Relaxed structures from a DFT study of interstitial Cu in Si2CN4 (Aea2)

They can include metastable forms and reference structures, such as a clean host or a free molecule. Learned potentials proposed many of the starting structures, and made any amorphous part.

A periodic cell (C12CuN48Si24, charge +1), relaxed in r2SCAN with forces of up to 0.14 eV/Å left:
85
Lattice="10.9346 0 0 5.4673 -6.963 -7.2743 5.4673 6.963 -7.2743" pbc="T T T"
C 10.984 -0.029 -14.326
C 16.402 0.017 -14.307
N 13.744 -1.172 -12.116
C 13.648 0.02 -11.9
C 19.176 0.078 -11.887
N 19.038 1.275 -11.87
N 19.329 -1.118 -11.845
N 13.53 1.202 -11.71
Si 7.66 -4.145 -9.747
Si 13.142 -4.12 -9.692
Si 10.389 -2.813 -9.694
Si 15.878 -2.822 -9.706
Si 11.464 2.816 -9.69
Si 16.919 2.797 -9.719
Si 8.716 4.135 -9.681
Si 14.205 4.177 -9.693
N 16.322 -1.218 -9.454
C 16.413 -0.016 -9.485
N 16.506 1.185 -9.457
N 10.709 -1.182 -9.399
C 10.905 0.008 -9.418
N 11.098 1.199 -9.371
N 11.622 -3.767 -8.952
N 17.08 -3.839 -8.962
N 14.355 -3.129 -8.957
N 7.517 3.105 -8.963
N 12.978 3.212 -8.953
N 10.244 3.805 -8.959
N 15.726 3.789 -8.955
N 8.882 -3.242 -8.945
Si 5.957 -4.163 -7.276
Si 11.484 -4.122 -7.275
Si 8.7 -2.893 -7.27
Si 14.208 -2.754 -7.28
Si 7.656 2.705 -7.287
Si 13.156 2.877 -7.276
Si 15.904 4.117 -7.281
Si 10.402 4.161 -7.29
Cu 7.712 5.524 -7.183
N 5.462 -5.795 -7.029
N 11.184 -5.77 -7.011
N 8.24 -1.285 -7.009
N 13.885 -1.118 -7.025
C 8.174 -0.084 -7.026
C 13.725 0.077 -7.025
N 8.11 1.123 -6.978
N 13.575 1.274 -6.963
N 5.653 5.706 -7.02
N 10.659 5.802 -6.994
N 8.844 3.784 -6.561
N 7.497 -3.907 -6.525
N 12.979 -3.703 -6.525
N 10.225 -3.203 -6.532
N 15.716 -3.158 -6.52
N 6.136 3.076 -6.531
N 11.623 3.217 -6.538
N 14.364 3.893 -6.538
Si 13.135 -4.079 -4.855
Si 10.386 -2.795 -4.866
Si 11.462 2.848 -4.867
Si 8.713 4.141 -4.857
Si 7.661 -4.147 -4.819
Si 4.941 -2.794 -4.84
Si 5.983 2.807 -4.829
Si 14.207 4.22 -4.849
C 10.93 0.031 -4.654
N 5.386 -1.191 -4.58
N 10.77 -1.165 -4.648
C 5.5 0.008 -4.558
N 11.094 1.225 -4.602
N 5.619 1.204 -4.463
N 6.131 -3.807 -4.099
N 11.609 -3.76 -4.107
N 3.398 -3.08 -4.094
N 8.869 -3.136 -4.104
N 7.503 3.203 -4.096
N 12.968 3.248 -4.125
N 4.782 3.819 -4.108
N 10.228 3.811 -4.118
N 2.568 1.149 -2.379
C 2.692 -0.024 -2.188
C 8.249 0.035 -2.174
N 8.09 1.229 -2.175
N 8.423 -1.157 -2.104
N 2.794 -1.221 -1.901

A periodic cell (C12CuN48Si24, atomic moments summing to 0.6 μB), relaxed in r2SCAN with forces of up to 0.17 eV/Å left:
85
Lattice="10.9346 0 0 5.4673 -6.963 -7.2743 5.4673 6.963 -7.2743" pbc="T T T"
C 16.402 -0.06 -14.353
C 10.942 -0.041 -14.279
Cu 17.021 -1.281 -12.019
N 13.826 -1.194 -11.851
C 18.626 -0.145 -11.886
C 13.682 0.006 -11.883
N 19.062 1.051 -11.87
N 13.544 1.2 -11.854
N 19.157 -1.328 -11.818
Si 7.7 -4.234 -9.68
Si 13.164 -4.177 -9.702
Si 10.416 -2.843 -9.715
Si 11.494 2.789 -9.701
Si 16.951 2.791 -9.681
Si 8.75 4.072 -9.707
Si 14.221 4.116 -9.68
Si 15.906 -2.825 -9.646
N 10.751 -1.211 -9.464
C 10.92 -0.018 -9.49
C 16.387 -0.014 -9.356
N 11.094 1.175 -9.443
N 16.534 1.18 -9.36
N 16.22 -1.21 -9.266
N 11.656 -3.785 -8.963
N 17.116 -3.829 -8.951
N 8.913 -3.236 -8.955
N 14.388 -3.234 -8.949
N 7.541 3.118 -8.934
N 13.014 3.114 -8.944
N 10.285 3.777 -8.945
N 15.745 3.784 -8.938
Si 6.021 -4.188 -7.267
Si 11.48 -4.193 -7.304
Si 8.763 -2.861 -7.282
Si 14.194 -2.915 -7.258
Si 13.168 2.73 -7.27
Si 7.701 2.778 -7.258
Si 10.44 4.082 -7.267
N 11.012 -5.839 -7.227
Si 15.883 4.105 -7.248
N 5.676 -5.816 -7.011
N 13.746 -1.307 -6.991
N 8.437 -1.225 -7.027
C 13.633 -0.107 -7.04
C 8.265 -0.032 -7.035
N 13.509 1.093 -7.027
N 8.097 1.162 -6.98
N 5.282 5.733 -6.947
N 10.862 5.7 -6.834
N 12.992 -3.925 -6.53
N 7.533 -3.802 -6.521
N 10.273 -3.242 -6.521
N 15.726 -3.229 -6.528
N 6.186 3.138 -6.519
N 11.641 3.082 -6.516
N 14.376 3.696 -6.515
N 8.921 3.767 -6.515
Si 4.928 -2.874 -4.851
Si 13.164 -4.318 -4.837
Si 7.698 -4.133 -4.844
Si 10.451 -2.871 -4.846
Si 11.482 2.731 -4.832
Si 6.032 2.774 -4.847
Si 14.191 4.079 -4.836
Si 8.749 4.154 -4.849
N 5.214 -1.223 -4.603
N 10.842 -1.228 -4.627
C 5.467 -0.044 -4.614
C 10.871 -0.025 -4.593
N 5.718 1.137 -4.568
N 10.88 1.187 -4.501
N 11.644 -3.855 -4.088
N 6.188 -3.786 -4.093
N 3.436 -3.284 -4.096
N 8.922 -3.175 -4.091
N 13.023 2.984 -4.102
N 7.566 3.148 -4.103
N 4.803 3.733 -4.105
N 10.359 3.926 -4.125
N 2.904 -1.263 -2.193
C 8.19 -0.038 -2.174
N 8.03 1.155 -2.163
N 8.337 -1.235 -2.125
C 2.739 -0.071 -2.147
N 2.57 1.118 -2.029

A periodic cell (C12CuN48Si24, atomic moments summing to 0.6 μB), relaxed in r2SCAN with forces of up to 0.19 eV/Å left:
85
Lattice="10.9346 0 0 5.4673 -6.963 -7.2743 5.4673 6.963 -7.2743" pbc="T T T"
C 16.416 -0.044 -14.302
C 10.907 -0.021 -14.218
N 13.844 -1.161 -11.886
C 13.714 0.035 -11.862
N 19.313 -1.246 -11.829
C 19.122 -0.057 -11.849
N 18.933 1.135 -11.809
N 13.59 1.232 -11.771
Si 7.651 -4.281 -9.676
Si 10.374 -2.88 -9.666
Si 11.471 2.783 -9.667
Si 16.907 2.814 -9.655
Si 14.197 4.199 -9.661
Si 13.162 -4.084 -9.639
Si 15.896 -2.801 -9.638
Si 8.702 4.119 -9.637
C 10.941 -0.05 -9.457
N 10.706 -1.233 -9.428
N 16.362 -1.201 -9.354
C 16.404 0.004 -9.407
N 11.185 1.133 -9.431
N 16.441 1.209 -9.392
N 11.625 -3.805 -8.91
N 17.063 -3.848 -8.913
N 8.87 -3.272 -8.923
N 14.336 -3.042 -8.881
N 7.501 3.097 -8.911
N 12.975 3.215 -8.925
N 10.228 3.706 -8.917
N 15.714 3.825 -8.912
Si 8.72 -2.879 -7.26
Si 13.128 2.826 -7.265
Si 10.393 4.106 -7.257
Si 5.989 -4.182 -7.232
Si 11.462 -4.186 -7.241
Si 14.19 -2.807 -7.179
N 13.491 1.146 -7.188
Si 7.674 2.771 -7.232
Si 15.879 4.126 -7.223
N 11.113 -5.813 -6.978
N 8.365 -1.242 -7.022
C 8.208 -0.047 -7.02
N 8.052 1.148 -6.957
N 10.805 5.723 -7.011
N 5.575 -5.786 -6.902
C 13.645 -0.006 -6.906
N 5.284 5.746 -6.904
N 13.793 -1.193 -6.582
N 7.502 -3.815 -6.482
N 12.977 -3.824 -6.482
N 10.241 -3.216 -6.497
N 15.722 -3.17 -6.482
N 6.156 3.134 -6.482
N 11.617 3.138 -6.499
N 14.361 3.729 -6.485
N 8.89 3.752 -6.483
Si 13.124 -4.2 -4.805
Si 7.691 -4.131 -4.806
Si 4.941 -2.862 -4.8
Si 10.409 -2.826 -4.83
Si 6.029 2.795 -4.801
Si 11.432 2.82 -4.814
Si 14.181 4.077 -4.807
Si 8.733 4.166 -4.819
N 10.86 -1.204 -4.618
C 10.901 0.006 -4.617
N 10.945 1.21 -4.574
N 5.201 -1.205 -4.502
Cu 13.683 -0.755 -4.497
C 5.531 -0.038 -4.544
N 5.82 1.129 -4.528
N 6.164 -3.806 -4.063
N 11.612 -3.806 -4.062
N 3.406 -3.205 -4.069
N 8.884 -3.111 -4.069
N 12.951 3.126 -4.076
N 4.762 3.7 -4.064
N 7.517 3.225 -4.041
N 10.242 3.819 -4.049
C 2.676 -0.109 -2.607
N 2.5 1.075 -2.172
N 8.366 -1.131 -2.122
C 8.269 0.073 -2.138
N 8.181 1.278 -2.097
N 2.865 -1.251 -2.027

A periodic cell (C12CuN48Si24, charge -1), relaxed in r2SCAN with forces of up to 0.12 eV/Å left:
85
Lattice="10.9346 0 0 5.4673 -6.963 -7.2743 5.4673 6.963 -7.2743" pbc="T T T"
C 16.38 0.002 -14.34
C 21.134 0.014 -13.668
C 19.888 0.08 -12.603
N 19.392 1.217 -12.254
N 19.37 -1.084 -12.107
N 13.917 -1.213 -11.852
C 13.665 -0.032 -11.853
N 13.441 1.149 -11.768
Cu 17.938 -1.056 -10.909
Si 7.64 -4.162 -9.719
Si 13.106 -4.114 -9.715
Si 15.879 -2.921 -9.711
Si 10.348 -2.804 -9.716
N 16.469 -1.252 -9.672
Si 11.431 2.848 -9.732
Si 16.903 2.807 -9.71
Si 8.684 4.131 -9.724
Si 14.195 4.164 -9.731
C 10.866 0.028 -9.489
C 16.45 -0.016 -9.542
N 11.045 1.22 -9.468
N 10.686 -1.166 -9.442
N 16.418 1.174 -9.347
N 11.589 -3.753 -8.975
N 14.338 -3.128 -8.979
N 7.5 3.107 -8.973
N 12.948 3.217 -8.99
N 10.212 3.811 -8.971
N 15.718 3.834 -8.976
N 17.041 -3.923 -8.93
N 8.839 -3.188 -8.948
Si 11.444 -4.127 -7.303
Si 8.647 -2.894 -7.26
Si 14.196 -2.811 -7.282
Si 7.632 2.785 -7.284
Si 13.089 2.799 -7.328
Si 10.366 4.149 -7.291
Si 15.834 4.224 -7.257
Si 5.871 -4.359 -7.205
N 13.285 1.138 -7.177
N 11.099 -5.772 -7.085
C 13.586 -0.02 -7.112
N 8.238 -1.264 -6.972
N 13.873 -1.183 -7.001
C 8.121 -0.061 -7.023
N 7.995 1.142 -7.018
N 10.72 5.774 -6.99
N 5.306 -5.828 -6.763
N 16.013 5.785 -6.804
N 12.936 -3.733 -6.56
N 15.72 -3.116 -6.561
N 6.135 3.195 -6.55
N 11.587 3.18 -6.554
N 14.347 3.625 -6.56
N 7.463 -3.926 -6.54
N 10.194 -3.214 -6.543
N 8.863 3.75 -6.544
Si 14.226 4.207 -4.951
Si 13.228 -4.262 -4.922
Si 7.638 -4.19 -4.854
Si 10.426 -2.902 -4.866
Si 4.904 -2.806 -4.878
Si 5.966 2.836 -4.878
Si 11.48 2.783 -4.885
Si 8.722 4.109 -4.87
N 10.836 -1.266 -4.61
N 5.256 -1.178 -4.55
C 11.031 -0.074 -4.649
C 5.431 0.012 -4.62
N 11.239 1.118 -4.64
N 5.606 1.205 -4.624
N 11.64 -3.927 -4.139
N 6.135 -3.756 -4.122
N 3.389 -3.165 -4.117
N 8.89 -3.218 -4.124
N 7.484 3.181 -4.12
N 12.951 3.286 -4.109
N 10.217 3.673 -4.111
N 4.753 3.782 -4.109
N 8.342 -1.161 -2.257
N 2.64 1.178 -2.324
C 2.702 -0.024 -2.243
C 8.189 0.033 -2.228
N 8.023 1.228 -2.158
N 2.784 -1.224 -2.127

A periodic cell (C12CuN48Si24, charge -1), relaxed in r2SCAN with forces of up to 0.18 eV/Å left:
85
Lattice="10.9346 0 0 5.4673 -6.963 -7.2743 5.4673 6.963 -7.2743" pbc="T T T"
C 16.365 0.012 -14.342
C 10.984 0.071 -14.271
N 18.913 1.077 -12.079
N 13.824 -1.166 -11.883
C 13.696 0.033 -11.939
N 13.571 1.232 -11.944
N 19.28 -1.189 -11.382
C 19.076 0.104 -11.269
Si 7.66 -4.209 -9.703
Si 13.185 -4.109 -9.684
Si 10.432 -2.891 -9.696
Si 15.88 -2.756 -9.69
Si 11.513 2.776 -9.676
Si 16.892 2.866 -9.681
Si 8.731 4.064 -9.687
Si 14.2 4.195 -9.677
Cu 8.195 -0.519 -9.471
C 16.289 0.087 -9.461
N 10.806 -1.253 -9.39
N 16.225 -1.119 -9.444
C 11.046 -0.069 -9.445
N 11.32 1.108 -9.437
N 16.302 1.294 -9.417
N 11.666 -3.817 -8.94
N 17.106 -3.72 -8.943
N 8.956 -3.371 -8.944
N 14.364 -3.096 -8.929
N 7.489 3.138 -8.939
N 13.006 3.209 -8.912
N 10.247 3.689 -8.935
N 15.724 3.903 -8.918
C 8.129 0.118 -7.669
N 8.305 -1.165 -7.543
Si 6.001 -4.062 -7.262
Si 11.462 -4.131 -7.259
Si 8.728 -2.771 -7.332
Si 7.664 2.747 -7.256
Si 10.393 4.13 -7.276
Si 14.179 -2.768 -7.24
Si 13.175 2.901 -7.22
Si 15.891 4.223 -7.224
N 10.746 5.777 -7.087
N 11.029 -5.752 -7.008
N 5.654 -5.694 -6.997
N 13.799 -1.128 -6.986
C 13.707 0.077 -6.991
N 7.995 1.132 -6.908
N 13.618 1.282 -6.935
N 5.402 5.834 -6.942
N 12.97 -3.758 -6.509
N 7.508 -3.69 -6.507
N 10.242 -3.124 -6.532
N 15.709 -3.115 -6.506
N 6.142 3.18 -6.512
N 11.631 3.205 -6.507
N 8.881 3.777 -6.522
N 14.346 3.942 -6.477
Si 7.696 -4.099 -4.852
Si 8.728 4.16 -4.855
Si 13.14 -4.242 -4.842
Si 4.934 -2.833 -4.813
Si 10.418 -2.797 -4.85
Si 6.002 2.814 -4.84
Si 11.464 2.844 -4.836
Si 14.182 4.252 -4.758
N 10.774 -1.165 -4.58
C 5.471 -0.009 -4.56
C 10.905 0.033 -4.616
N 11.036 1.231 -4.586
N 5.29 -1.202 -4.515
N 5.64 1.186 -4.531
N 6.176 -3.802 -4.08
N 11.619 -3.777 -4.09
N 3.429 -3.241 -4.083
N 8.903 -3.138 -4.077
N 12.99 3.144 -4.098
N 7.52 3.198 -4.085
N 4.794 3.791 -4.098
N 10.252 3.835 -4.091
N 8.289 -1.155 -2.172
C 2.668 -0.082 -2.201
C 8.236 0.049 -2.191
N 2.35 1.083 -2.202
N 8.184 1.252 -2.151
N 2.969 -1.249 -2.146

A periodic cell (C12CuN48Si24, charge -2, atomic moments summing to 0.6 μB), relaxed in r2SCAN with forces of up to 0.19 eV/Å left:
85
Lattice="10.9346 0 0 5.4673 -6.963 -7.2743 5.4673 6.963 -7.2743" pbc="T T T"
C 16.443 0.013 -14.332
Cu 12.434 -0.929 -12.907
C 19.175 0.061 -11.871
N 18.934 1.241 -11.878
N 13.957 -1.11 -11.782
N 19.418 -1.12 -11.806
N 13.722 1.159 -11.651
C 14.362 0.081 -11.287
C 15.602 0.127 -10.221
N 16.024 1.329 -9.91
Si 15.898 -2.633 -9.758
Si 16.809 2.752 -9.772
Si 7.664 -4.102 -9.709
Si 13.209 -4.092 -9.698
Si 10.441 -2.83 -9.689
N 16.083 -0.995 -9.727
Si 11.508 2.812 -9.689
Si 8.705 4.115 -9.693
Si 14.231 4.193 -9.722
N 10.788 -1.196 -9.423
C 10.98 -0.005 -9.424
N 11.162 1.185 -9.345
N 17.135 -3.61 -8.951
N 7.48 3.095 -8.986
N 13.012 3.229 -8.951
N 10.248 3.767 -8.958
N 15.748 3.897 -8.951
N 11.675 -3.776 -8.948
N 8.941 -3.228 -8.943
N 14.405 -3.12 -8.944
Si 6.004 -4.163 -7.303
Si 11.521 -4.121 -7.271
Si 8.727 -2.877 -7.263
Si 14.272 -2.76 -7.276
Si 7.671 2.792 -7.293
Si 13.207 2.891 -7.281
Si 10.411 4.145 -7.285
Si 15.948 4.254 -7.279
N 5.524 -5.742 -7.155
C 8.178 -0.042 -7.052
N 10.764 5.789 -7.056
N 11.195 -5.764 -7.015
N 8.312 -1.241 -7.046
N 13.894 -1.126 -6.981
C 13.769 0.074 -7.029
N 8.053 1.16 -6.992
N 13.633 1.274 -7.001
N 5.551 5.838 -6.869
N 7.554 -3.889 -6.509
N 13.032 -3.721 -6.536
N 10.272 -3.178 -6.541
N 15.774 -3.132 -6.509
N 6.159 3.154 -6.536
N 11.672 3.218 -6.542
N 8.902 3.78 -6.532
N 14.399 3.897 -6.535
Si 13.159 -4.074 -4.855
Si 10.405 -2.774 -4.869
Si 6.054 2.832 -4.851
Si 11.534 2.852 -4.863
Si 7.772 -4.291 -4.798
Si 5.017 -2.836 -4.83
Si 8.797 4.22 -4.828
Si 14.265 4.213 -4.85
N 10.697 -1.121 -4.701
C 11.002 0.04 -4.686
C 5.552 -0.006 -4.574
N 5.694 1.194 -4.558
N 11.315 1.2 -4.63
N 5.41 -1.205 -4.524
N 6.205 -3.853 -4.094
N 11.68 -3.638 -4.121
N 3.477 -3.164 -4.097
N 8.891 -3.096 -4.13
N 7.559 3.22 -4.1
N 13.041 3.247 -4.114
N 10.288 3.723 -4.116
N 4.825 3.785 -4.093
N 2.865 -1.203 -2.154
N 8.294 -1.16 -2.183
C 2.672 -0.007 -2.205
C 8.227 0.043 -2.205
N 2.483 1.188 -2.218
N 8.122 1.244 -2.185
C 10.692 0.032 -0.16

A periodic cell (C12CuN48Si24, charge -3), relaxed in r2SCAN with forces of up to 0.23 eV/Å left:
85
Lattice="10.9346 0 0 5.4673 -6.963 -7.2743 5.4673 6.963 -7.2743" pbc="T T T"
C 10.856 0.058 -14.223
N 19.22 -1.269 -11.875
C 19.081 -0.07 -11.858
C 13.771 0.084 -11.878
N 13.545 1.27 -11.891
N 13.996 -1.105 -11.809
N 18.948 1.127 -11.767
Si 7.614 -4.197 -9.657
Si 13.141 -4.149 -9.653
Si 10.367 -2.836 -9.679
Si 15.827 -2.827 -9.665
Si 11.505 2.802 -9.696
Si 8.732 4.074 -9.683
N 11.179 1.144 -9.596
Si 16.882 2.83 -9.647
Si 14.139 4.285 -9.623
N 16.294 -1.195 -9.488
C 10.893 -0.02 -9.531
N 10.583 -1.181 -9.441
C 16.375 0.007 -9.419
N 16.478 1.207 -9.305
N 11.625 -3.709 -8.952
N 17.045 -3.786 -8.896
N 8.851 -3.229 -8.934
N 14.309 -3.09 -8.883
N 13.018 3.086 -8.93
N 7.488 3.162 -8.917
N 10.208 3.638 -8.95
N 15.708 3.865 -8.919
N 11.381 5.679 -7.688
N 11.313 -5.953 -7.364
Si 10.56 4.301 -7.364
Si 11.494 -4.319 -7.319
Si 8.763 -2.852 -7.253
Si 5.924 -4.067 -7.207
Si 14.04 -2.649 -7.167
Si 13.1 2.697 -7.213
Si 7.741 2.885 -7.236
Si 15.849 4.166 -7.238
N 8.508 -1.16 -7.028
C 8.32 0.036 -7.013
N 8.129 1.235 -6.961
N 5.549 -5.706 -6.895
N 5.234 5.821 -6.926
N 13.463 -1.181 -6.723
N 13.269 1.136 -6.734
N 12.984 -3.896 -6.506
N 7.461 -3.694 -6.492
N 10.215 -3.393 -6.517
N 15.657 -3.049 -6.495
N 6.201 3.244 -6.501
N 11.615 3.264 -6.492
N 14.371 3.693 -6.497
N 8.949 3.939 -6.548
C 12.903 -0.052 -6.334
C 11.637 -0.128 -5.25
N 11.165 -1.29 -4.952
Si 10.492 -2.783 -4.893
Si 11.466 2.679 -4.891
Si 13.099 -4.205 -4.837
Si 7.71 -4.036 -4.815
Si 4.893 -2.776 -4.81
Si 6.037 2.863 -4.83
Si 14.162 4.063 -4.837
Si 8.801 4.197 -4.844
N 11.093 1.014 -4.702
C 5.451 0.037 -4.569
N 5.716 1.213 -4.609
N 5.189 -1.137 -4.47
N 11.593 -3.855 -4.051
N 6.17 -3.713 -4.088
N 3.397 -3.242 -4.081
N 8.918 -3.047 -4.073
N 12.966 3.096 -4.059
N 7.537 3.264 -4.084
N 10.266 3.705 -4.065
N 4.764 3.768 -4.085
Cu 9.598 0.871 -3.45
N 8.069 1.153 -2.228
N 2.934 -1.238 -2.143
C 2.705 -0.055 -2.136
N 2.466 1.128 -2.068
N 8.254 -1.121 -2.01
C 7.63 -0.02 -1.689
C 6.347 -0.073 -0.639

A periodic cell (C12CuN48Si24, charge -3), relaxed in r2SCAN with forces of up to 0.30 eV/Å left:
85
Lattice="10.9346 0 0 5.4673 -6.963 -7.2743 5.4673 6.963 -7.2743" pbc="T T T"
C 16.497 -0.055 -14.311
C 10.878 0.08 -14.309
N 13.966 -1.147 -12.002
C 13.604 -0.003 -11.979
C 19.13 0.003 -11.876
N 13.215 1.137 -11.931
N 19.067 1.208 -11.922
N 19.212 -1.201 -11.784
N 17.051 3.074 -11.32
Si 13.299 -4.281 -9.798
Si 14.234 4.345 -9.783
Si 7.652 -4.131 -9.67
Si 10.48 -2.867 -9.671
Si 15.827 -2.655 -9.655
Si 11.502 2.869 -9.684
Si 16.777 2.69 -9.601
Si 8.665 4.097 -9.647
N 10.865 -1.215 -9.409
C 11.051 -0.015 -9.446
N 11.232 1.183 -9.445
N 15.988 -1.052 -9.289
N 16.128 1.271 -9.09
N 11.689 -3.917 -8.979
N 12.972 3.392 -8.959
N 15.729 3.955 -8.95
N 17.112 -3.634 -8.934
N 14.359 -3.253 -8.927
N 8.941 -3.219 -8.934
N 7.465 3.076 -8.935
N 10.204 3.727 -8.931
C 15.595 0.104 -8.803
C 14.357 0.08 -7.703
Si 11.535 -4.17 -7.273
Si 5.97 -4.052 -7.284
Si 8.775 -2.849 -7.256
Si 14.21 -2.698 -7.316
N 13.732 1.19 -7.266
Si 7.631 2.791 -7.252
Si 13.229 2.792 -7.342
Si 10.441 4.068 -7.254
Si 15.844 4.228 -7.275
N 13.939 -1.056 -7.172
N 5.564 -5.692 -7.123
N 11.269 -5.834 -6.968
N 8.435 -1.203 -7.027
C 8.179 -0.025 -6.999
N 10.786 5.725 -7.049
N 7.922 1.152 -6.915
N 5.262 5.853 -6.879
N 7.502 -3.768 -6.524
N 12.997 -3.689 -6.492
N 10.273 -3.243 -6.51
N 15.705 -3.121 -6.484
N 11.66 3.09 -6.515
N 6.141 3.26 -6.517
N 8.909 3.721 -6.524
N 14.344 3.836 -6.499
Cu 12.479 0.467 -5.87
Si 8.78 4.154 -4.856
Si 7.615 -4.153 -4.846
Si 13.103 -4.128 -4.823
Si 4.887 -2.761 -4.817
Si 10.399 -2.838 -4.793
Si 11.411 2.674 -4.794
Si 5.997 2.9 -4.847
Si 14.153 4.137 -4.822
C 5.445 0.064 -4.586
N 11.084 1.017 -4.576
N 5.662 1.25 -4.591
N 10.703 -1.239 -4.496
N 5.218 -1.121 -4.524
N 6.115 -3.727 -4.089
N 8.884 -3.326 -4.104
N 3.377 -3.152 -4.059
C 10.36 -0.047 -4.104
N 12.973 3.118 -4.078
N 7.474 3.332 -4.114
N 4.754 3.813 -4.077
N 10.283 3.835 -4.083
C 9.084 0.099 -3.079
N 8.683 1.319 -2.859
N 8.534 -0.984 -2.562
N 2.824 -1.225 -2.058
C 2.653 -0.027 -2.11
N 2.485 1.171 -2.084

A periodic cell (C12CuN48Si24, charge -1), relaxed in r2SCAN with forces of up to 0.23 eV/Å left:
85
Lattice="10.9346 0 0 5.4673 -6.963 -7.2743 5.4673 6.963 -7.2743" pbc="T T T"
C 16.363 -0.001 -14.286
C 10.942 -0.045 -14.229
C 19.071 -0.122 -11.867
C 13.704 0.012 -11.86
N 18.741 1.039 -11.882
N 19.385 -1.286 -11.8
N 13.764 -1.192 -11.84
N 13.644 1.215 -11.821
Si 7.664 -4.251 -9.653
Si 10.394 -2.879 -9.673
Si 11.459 2.786 -9.655
Si 16.933 2.862 -9.653
Si 8.727 4.155 -9.729
Si 13.174 -4.104 -9.616
Si 15.888 -2.779 -9.619
Si 14.171 4.154 -9.633
N 10.757 -1.234 -9.487
C 10.902 -0.035 -9.463
C 16.45 0.031 -9.391
N 11.029 1.165 -9.401
N 16.591 1.228 -9.393
N 16.333 -1.169 -9.335
N 11.63 -3.804 -8.901
N 17.077 -3.82 -8.908
N 8.882 -3.223 -8.915
N 14.343 -3.061 -8.874
N 7.507 3.237 -8.903
N 12.965 3.161 -8.901
N 10.239 3.792 -8.929
N 15.701 3.805 -8.901
Si 6.004 -4.186 -7.235
Si 11.463 -4.158 -7.228
Si 8.728 -2.839 -7.247
Si 14.182 -2.752 -7.155
N 13.444 1.044 -7.194
Si 13.135 2.687 -7.232
Si 7.691 2.827 -7.248
Si 10.411 4.131 -7.249
Si 15.867 4.095 -7.21
C 8.227 -0.004 -7.061
N 8.1 1.195 -7.07
N 11.024 -5.766 -6.963
N 8.357 -1.203 -7.004
N 10.767 5.764 -6.995
N 5.651 -5.815 -6.924
N 5.287 5.726 -6.912
N 12.99 -3.857 -6.494
N 7.52 -3.801 -6.479
N 10.253 -3.161 -6.486
N 15.728 -3.213 -6.493
N 13.811 -1.228 -6.512
N 6.172 3.125 -6.475
N 11.613 3.156 -6.488
N 14.363 3.687 -6.479
N 8.898 3.787 -6.473
C 13.61 0.064 -6.394
Si 13.122 -4.251 -4.826
Si 7.716 -4.145 -4.803
Si 4.962 -2.934 -4.816
Si 10.413 -2.794 -4.809
Si 6.045 2.735 -4.798
Si 11.419 2.831 -4.807
Si 14.196 4.025 -4.807
Si 8.73 4.157 -4.798
Cu 13.666 -0.545 -4.597
C 5.579 -0.111 -4.569
C 10.82 0.048 -4.581
N 5.857 1.064 -4.566
N 10.838 1.255 -4.553
N 5.332 -1.294 -4.513
N 10.754 -1.158 -4.548
N 6.196 -3.86 -4.061
N 11.636 -3.765 -4.061
N 3.483 -3.412 -4.065
N 12.949 3.103 -4.061
N 4.777 3.644 -4.057
N 8.897 -3.134 -4.047
N 7.537 3.171 -4.033
N 10.252 3.863 -4.038
C 2.666 0.082 -2.794
N 2.843 -1.201 -2.662
N 8.323 -1.17 -2.096
C 8.238 0.035 -2.112
N 8.157 1.241 -2.068
N 2.529 1.097 -2.035

A periodic cell (C12CuN48Si24, charge -4, atomic moments summing to 0.5 μB), relaxed in r2SCAN with forces of up to 0.36 eV/Å left:
85
Lattice="10.9346 0 0 5.4673 -6.963 -7.2743 5.4673 6.963 -7.2743" pbc="T T T"
C 10.872 0.058 -14.239
N 19.245 -1.265 -11.875
C 19.105 -0.067 -11.858
C 13.76 0.082 -11.886
N 13.527 1.267 -11.901
N 13.987 -1.106 -11.818
N 18.978 1.13 -11.763
N 17.051 3.069 -11.336
Si 7.61 -4.19 -9.666
Si 13.15 -4.157 -9.651
Si 10.37 -2.842 -9.681
Si 15.825 -2.828 -9.667
Si 11.511 2.802 -9.692
Si 16.881 2.828 -9.657
Si 8.732 4.08 -9.687
N 11.172 1.143 -9.603
Si 14.134 4.278 -9.622
N 10.584 -1.184 -9.451
N 16.296 -1.193 -9.484
C 10.895 -0.022 -9.534
C 16.378 0.008 -9.406
N 16.486 1.207 -9.282
N 11.628 -3.713 -8.959
N 10.207 3.638 -8.954
N 17.049 -3.775 -8.892
N 8.854 -3.231 -8.935
N 14.311 -3.091 -8.889
N 13.021 3.072 -8.928
N 7.487 3.169 -8.92
N 15.708 3.857 -8.921
N 11.373 5.686 -7.686
N 11.307 -5.948 -7.374
Si 10.572 4.3 -7.366
Si 11.499 -4.316 -7.318
Si 8.776 -2.855 -7.251
Si 5.925 -4.058 -7.207
Si 14.011 -2.613 -7.166
Si 13.101 2.662 -7.195
Si 7.741 2.886 -7.24
Si 15.845 4.165 -7.243
N 8.506 -1.161 -7.041
C 8.32 0.035 -7.024
N 8.123 1.234 -6.975
N 5.568 -5.706 -6.905
N 5.25 5.821 -6.94
N 13.405 -1.186 -6.735
N 13.293 1.149 -6.645
N 8.948 3.939 -6.554
N 12.993 -3.912 -6.509
N 7.465 -3.689 -6.492
N 10.224 -3.391 -6.519
N 15.654 -3.05 -6.502
N 6.2 3.243 -6.505
N 11.618 3.274 -6.489
N 14.37 3.709 -6.505
C 12.826 -0.054 -6.267
C 11.662 -0.124 -5.271
Si 10.506 -2.752 -4.885
N 11.167 -1.286 -4.863
Si 11.461 2.662 -4.893
Si 13.095 -4.207 -4.841
Si 7.711 -4.029 -4.813
Si 4.886 -2.777 -4.82
Si 6.041 2.861 -4.833
Si 14.164 4.06 -4.845
Si 8.804 4.192 -4.847
N 11.069 1.031 -4.707
C 5.452 0.035 -4.573
N 5.724 1.209 -4.614
N 5.19 -1.139 -4.473
N 6.166 -3.713 -4.089
N 3.395 -3.241 -4.081
N 8.917 -3.053 -4.07
N 12.964 3.118 -4.058
N 7.538 3.263 -4.085
N 10.265 3.719 -4.067
N 4.767 3.762 -4.087
Cu 9.606 0.855 -3.449
N 8.071 1.144 -2.227
N 2.941 -1.232 -2.146
C 2.706 -0.05 -2.149
N 2.468 1.133 -2.079
N 8.235 -1.136 -2.003
C 7.613 -0.027 -1.682
C 6.351 -0.068 -0.651
